Simulation summary

the hafnium vanadium boride HfV$_{2}$B$_{2}$ [I4/mmm] was studied in r2SCAN, where its volume equals 11.4 Å^3/atom.
Ag$_{2}$CuSbS$_{4}$ [I$\bar{4}$2m] was studied in r2SCAN, where its volume equals 22.4 Å^3/atom.
Within r2SCAN+U+rVV10, orthorhombic CuGeO$_{3}$ [Pmma] is found to have a volume of 11.6 Å^3/atom. In the lab, it shows a volume of 11.98 Å³/atom (diffraction).
defect chalcopyrite ZnGa$_{2}$S$_{4}$ was studied in r2SCAN, where its volume equals 20.9 Å^3/atom.
the strontium iron oxide Sr$_{16}$Fe$_{16}$O$_{47}$ [I4/mmm] was studied in r2SCAN+U, where its volume equals 11.6 Å^3/atom.
intermetallic Zr$_{2}$CoCuSn$_{2}$ [P3m1] was studied in r2SCAN, where its volume equals 18.7 Å^3/atom.
CuS2 [Pa-3] was studied in r2SCAN, where its volume equals 16.1 Å^3/atom. Measurements on it find a volume of 16.17 Å³/atom (diffraction).
Within r2SCAN, Y$_{2}$SiTe [I4$_{1}$/amd] is found to have a volume of 27.5 Å^3/atom.
the titanium palladium germanide TiPdGe [Pnma] was studied in r2SCAN, where its volume equals 15.5 Å^3/atom. Experimentally, TiPdGe (P-62m) has a volume of 15.52 Å³/atom (293 K, diffraction).
orthorhombic CaZrO3 [Pnma] was studied in r2SCAN, where its volume equals 12.9 Å^3/atom. Experiment gives CaZrO3 (Pnma) a volume of 12.87 Å³/atom (diffraction).
intermetallic V$_{7}$W$_{2}$Mo$_{2}$ [C2/m] was studied in r2SCAN, where its volume equals 14.2 Å^3/atom.
Within r2SCAN, the lithium magnesium nickel oxide Li$_{6}$MgNi$_{7}$O$_{16}$ [P$\bar{1}$] is found to have a volume of 8.8 Å^3/atom.
Within r2SCAN+U, ZnFe(CO$_{3}$)$_{2}$ [R$\bar{3}$] is found to have a volume of 9.6 Å^3/atom.
LiBiGe$_{3}$Te$_{5}$ [R3m] was studied in r2SCAN+D4, where its volume equals 28.5 Å^3/atom.
Within r2SCAN, the titanium niobium carbide TiNb$_{2}$C$_{2}$ [C2/c] is found to have a volume of 12.9 Å^3/atom.
the barium gallium oxide Ba$_{5}$Ga$_{6}$O$_{14}$ [Cmc2$_{1}$] was studied in r2SCAN+rVV10, where its volume equals 16.0 Å^3/atom.
Within r2SCAN, ordered TiSb$_{0.5}$P$_{0.5}$ [P6$_{3}$/mmc] is found to have a volume of 18.0 Å^3/atom.
In$_{2}$GeSe [I$\bar{4}$2d] was studied in r2SCAN, where its volume equals 29.6 Å^3/atom.
the cesium barium oxide Cs$_{2}$Ba$_{2}$O$_{3}$ [P2$_{1}$/c] was studied in r2SCAN, where its volume equals 27.8 Å^3/atom.
Within r2SCAN, FeSb2 [Pnnm] is found to have a volume of 21.1 Å^3/atom. Experimentally, it has a volume of 20.32 Å³/atom (diffraction).
Ni5O4(AsO4)2 [C2/m] was studied in r2SCAN, where its volume equals 10.5 Å^3/atom.
Within r2SCAN, weberite-type Gd$_{3}$NbO$_{7}$ [Cmcm] is found to have a volume of 13.5 Å^3/atom.
Within r2SCAN+rVV10, AgGaTeS [Cc] is found to have a volume of 25.3 Å^3/atom.
Within r2SCAN, Li$_{3}$Zn$_{2}$SbO$_{6}$ [C2/m] is found to have a volume of 9.6 Å^3/atom.
intermetallic MnGa$_{2}$ [P4/mmm] was studied in r2SCAN, where its volume equals 16.3 Å^3/atom.
Within r2SCAN, intermetallic Cr$_{3}$Ir$_{7}$ [Amm2] is found to have a volume of 13.7 Å^3/atom.
beta-SeO$_{2}$ was studied in r2SCAN+rVV10, where its volume equals 13.9 Å^3/atom. As measured, SeO2 (P42/mbc) has a volume of 14.75 Å³/atom (286 K, diffraction).
Within r2SCAN, Nd2PdAu2 [C2/m] is found to have a volume of 23.6 Å^3/atom.
Within r2SCAN+rVV10, the sodium mercury telluride Na$_{2}$HgTe$_{2}$ [Ibam] is found to have a volume of 30.5 Å^3/atom.
the iron tantalum sulfide FeTa$_{2}$S$_{6}$ [Cm] was studied in r2SCAN, where its volume equals 19.3 Å^3/atom.
intermetallic Rh$_{8}$Pd [I4/mmm] was studied in r2SCAN, where its volume equals 13.8 Å^3/atom.
ordered Cd$_{0.75}$Zn$_{0.25}$Se [P$\bar{4}$3m] was studied in r2SCAN+rVV10, where its volume equals 26.8 Å^3/atom.